Simulation summary

MoZnSrBaO6 (space group No. 216) by PBEsol => static dielectric constant 55.8
PtNiRh4La2B2 (space group No. 139) by PBEsol => lowest optical phonon at the zone centre (negative if imaginary) 45.15 cm⁻¹
Ga3In2P3As2 (space group No. 160) by PBEsol => bulk modulus 70 GPa
Sr2Zn2GeSn (space group No. 187) by MACE-MPA-0 (machine-learned potential) => formation energy -0.51 eV/atom
MoV2N (molybdenum vanadium nitride) (space group No. 129) by PBEsol (remark: without LO-TO splitting) => highest zone-center phonon 551 cm-1
Ta-Mo-Pt compound Ta3Mo3Pt2 (space group No. 155) by PET-MAD-S 1.6 (machine-learned potential) => transverse speed of sound in a polycrystal 2.187 km/s, elastic Debye temperature 288.2 K
Al4NAs3 (space group No. 38), +2% (010) biaxial strain by r²SCAN => longest distance from As to its first shell of neighbours 2.502 Å, strain normal to the (010) plane -1.062 %
monoclinic BaCO3 by r²SCAN (remark: without LO-TO splitting) => highest zone-center phonon 1442 cm-1 [experiment: BaCO3 (Pnma): highest zone-centre phonon 1520 cm⁻¹ (unpolarised Raman)]
Mg-Sc-Cu compound Mg2Sc2Cu (space group No. 139) by r²SCAN => lowest optical phonon at the zone centre (negative if imaginary) 120.6 cm⁻¹
ZrNb2Si2 (zirconium niobium silicide) (space group No. 127) by PET-OMAD-S (machine-learned potential) => elastic constant C44 103.4 GPa, Poisson's ratio (Hill average) 0.237, longitudinal speed of sound in a polycrystal 6.568 km/s, transverse speed of sound in a polycrystal 3.857 km/s, elastic Debye temperature 501.4 K
Ga2ZnSeSTe2 (space group No. 1), -1% (100) biaxial strain by PBEsol => volume 25.5 Å³/atom
Rb2NaCdF6 (rubidium sodium cadmium fluoride) (space group No. 225) by PBEsol => calculated band gap 0.00 eV